Relaxed structures from a DFT study of P on O's site in BaTiO3 (R3m)

They can include metastable forms and reference structures, such as a clean host or a free molecule. Learned potentials proposed many of the starting structures, and made any amorphous part.

A periodic cell (Ba12O35PTi12, charge -1), relaxed in DD-RSH-CAM with forces of up to 0.13 eV/Å left:
60
Lattice="-5.6797 6.5584 -4.6628 2.8399 8.198 4.6628 5.6797 6.5584 -4.6628" pbc="T T T"
O 0.109 14.603 -6.967
O -2.826 9.809 -6.901
O 2.835 9.777 -6.871
O -1.36 12.305 -6.884
O 1.42 12.258 -6.911
Ti -0.016 13.139 -5.957
O 4.398 8.957 -4.709
Ba -2.806 11.484 -4.682
Ba 2.796 11.491 -4.718
O -2.842 6.498 -4.552
O 2.867 6.531 -4.552
Ba -0.009 6.624 -4.649
O -4.136 8.963 -4.624
O 1.45 13.956 -4.553
Ba 0.076 16.358 -4.563
O -1.348 9.046 -4.54
O 1.419 9.069 -4.502
O 0.002 11.438 -4.546
O 4.197 13.925 -4.485
O 2.843 16.344 -4.537
Ti 5.742 9.803 -3.75
Ti -0.001 9.88 -3.566
Ti 2.806 14.722 -3.552
Ba -0.088 13.16 -2.36
Ba 2.779 8.125 -2.346
Ba -2.808 8.192 -2.333
O -4.101 10.626 -2.295
Ba 5.72 13.195 -2.339
Ba 2.832 18.018 -2.328
O -1.377 5.771 -2.203
O 1.406 5.778 -2.231
O 0.001 8.144 -2.181
P 4.28 10.642 -2.225
O -1.435 10.67 -2.22
O 1.278 10.753 -2.167
O -2.831 13.058 -2.219
O 2.675 13.201 -2.172
O -1.372 15.599 -2.241
O 1.397 15.625 -2.205
O 4.305 15.6 -2.187
Ti 0.02 6.508 -1.265
Ti -2.863 11.439 -1.293
Ti 5.709 16.398 -1.261
Ti 2.557 11.629 -1.178
Ti -0.03 16.424 -1.25
O 0.118 4.843 -0.039
Ba -0.066 9.808 0.016
O 1.456 7.376 0.114
O 4.235 7.423 0.057
O -1.384 12.315 0.128
O 7.043 12.295 0.079
O 2.724 9.795 0.186
O 1.361 12.325 0.184
O 4.245 12.421 0.195
Ti 2.801 8.23 1.046
Ti 5.653 13.108 1.049
Ti -0.089 13.149 1.099
Ba 2.833 11.478 2.29
O 1.385 9.008 2.416
Ba 2.826 8.164 4.632
